DFT results

We ran GGA-PBEsol on In5Sc3N8 in Cmm2 and found that its hole mass (harmonic mean over directions) is 0.650 m_e.
When ReB2 (P63/mmc) at ambient pressure is measured, the volume is 9.08 Å³/atom (diffraction). We ran r2SCAN meta-GGA on hexagonal ReB2 (8 GPa) and found that its volume is 8.9 Å³ per atom.
We ran PET-OMAD-S (machine-learned potential) on Ga4PN3 in P-43m (-1% biaxial strain in the (111) plane) and found that its energy relative to the unstrained cell is 2.631 meV/atom and its mean in-plane stress, positive in tension is -3.220 GPa.
We ran r2SCAN meta-GGA on Si3GeSn2 in Imm2 (-1.6% [001] uniaxial strain) and found that its lattice constant a is 4.116 Å, its lattice constant b is 4.149 Å, its lattice constant c is 17.41 Å, its density is 4.403 g/cm³, its mean distance to the nearest neighbour is 2.476 Å and its shortest distance from Ge to its first shell of neighbours is 2.440 Å.
When CoPtAl2 in Imm2 is calculated with MACE-MPA-0 (machine-learned potential), the formation energy is -0.76 eV per atom.
When Rh3Co2B2C2 in P6_3/mmc is calculated with GGA-PBE, the largest spin moment on one atom is 0.000 μB.
We ran GW (G0W0 from PBE) on CdMgF4 in Cmmm and found that its calculated smallest direct gap is 7.835 eV.
When WMo3SeTe7 in P3m1 (-0.75% isotropic strain within the (0001) plane) is calculated with rVV10, the volume is 25.6 Å³ per atom.
When NbSi4C5 in I-4m2 is calculated with GGA-PBE, the volume is 11.3 Å³ per atom.
We ran PBE+U on SrV2B2O7 in R32 and found that its net magnetic moment is 0.00 μB per atom.
When Ga3AlAs4 in I-42m (+0.5% biaxial strain in the (100) plane) is calculated with GFN1-xTB (tight binding), the volume is 23.5 Å³ per atom.
We ran GGA-PBEsol on Ti2NbVO8 in Pmmm (+1% isotropic strain within the (100) plane) and found that its density of states within about 0.4 eV of the Fermi level is 0.411 states/eV per atom, its spin polarisation near the Fermi level is 59.31 %, its largest spin moment on one atom is 1.233 μB, its energy relative to the unstrained cell is 2.160 meV/atom and its mean in-plane stress, positive in tension is 3.598 GPa.
We ran DFT-LDA on Pb2ZrTiO6 in I4mm (+2% [100] uniaxial strain, lateral dimensions fixed) and found that its calculated band gap is 2.12 eV.
We ran GGA-PBEsol on LiCaAgAl in F-43m (5 GPa) (remark: without LO-TO splitting) and found that its highest zone-center phonon frequency is 343 cm⁻¹.
We ran GGA-PBEsol on HfSiC2 in Pmm2 and found that its density of states within about 0.2 eV of the Fermi level is 0.374 states/eV per atom.
We ran GGA-PBEsol on YSc2In3N6 in P3m1 and found that its calculated smallest direct gap is 1.534 eV.
We ran r2SCAN meta-GGA on Hf2ZrTiO8 in Cm (2 GPa) and found that its lattice constant a is 10.98 Å, its lattice constant b is 3.941 Å, its lattice constant c is 7.851 Å, its density is 6.520 g/cm³, its mean distance to the nearest neighbour is 2.000 Å and its shortest distance from O to its first shell of neighbours is 1.930 Å.
We ran PET-OMat-S (machine-learned potential) on MnCoPt3Fe3 in P-4m2 and found that its volume is 13.6 Å³ per atom.
As measured, unstrained TaC (Fm-3m) has a volume of 11.04 Å³/atom (diffraction). We ran GGA-PBE on rock-salt TaC in Fm-3m (-0.75% [111] uniaxial strain) and found that its volume is 11.0 Å³ per atom.
We ran HSE06 hybrid DFT on MgZn3Se4 in P3m1 and found that its calculated smallest direct gap is 2.651 eV.
We ran GGA-PBE on TaSi4C5 in Imm2 and found that its volume is 11.3 Å³ per atom.
We ran GGA-PBEsol on Rb4PCl in P-6m2 and found that its volume is 34.9 Å³ per atom.
When Mg0.5Zn0.5O (alloy) is measured, the band gap is 4.5 eV (film). When MgZnO2 in P3m1 is calculated with PBE0@PBE, the calculated band gap is 4.33 eV.
When GeSi6C7 in R3m (constrained to the SnSi6C7 lattice) is calculated with GFN1-xTB (tight binding), the calculated band gap is 2.23 eV.
We ran SevenNet-l3i5 (machine-learned potential) on MgZrRuGa in F-43m and found that its volume is 17.3 Å³ per atom.
When KLiTaNbO6 in R3 is calculated with SevenNet-0+D3(BJ) (machine-learned potential), the volume is 12.5 Å³ per atom.
We ran vdW-DF-cx on MnNiP2S6 in C2 (remark: doubtful: the gap is so narrow that the bands may be inverted) and found that its mean electron effective mass is 1.05 electron masses.
When Ni5Au3 in I4/mmm is calculated with GGA-PBE, the volume is 13.6 Å³ per atom.
We ran GGA-PBE on Mn6IrNiN2 in P4/mmm (10 GPa) and found that its volume is 10.1 Å³ per atom.
We ran GGA-PBE on Rb4Au7Sn2 in R-3m and found that its density of states within about 0.4 eV of the Fermi level is 0.263 states/eV per atom.
We ran GGA-PBEsol on fluorite CaF2 (+1% isotropic strain within the (001) plane) and found that its lowest optical phonon at the zone centre (negative if imaginary) is 243.7 cm⁻¹.
We ran GGA-PBEsol on LaSc2S4Cl in P4/mmm and found that its lowest optical phonon at the zone centre (negative if imaginary) is 41.82 cm⁻¹.